{"compound": "VNbSe4", "space_group": "Cmmm", "method": "DFT (PBEsol)", "volume [Å³ per atom]": 21}
{"compound": "rhombohedral MnRuPt₄Al₂", "space_group": "R3̄m", "method": "DFT (PBEsol)", "remark": "doubtful", "a [Å]": 4.286, "lattice constant c [Å]": 21.82, "density ρ [g cm⁻³]": 14.21, "average nearest-neighbor distance [Å]": 2.553}
{"compound": "trigonal Hg₃S₂Se", "space_group": "P3m1", "system": "under 4 GPa", "method": "DFT (PBE)", "volume [Å³ per atom]": 26}
{"compound": "orthorhombic DyNiGe", "space_group": "Pnma", "method": "DFT (PBE)", "a [Å]": 6.925, "cell length b [Å]": 4.236, "lattice constant c [Å]": 7.254, "measured": "a = 6.895 Å (293 K, X-ray diffraction, on the paper's own axes)"}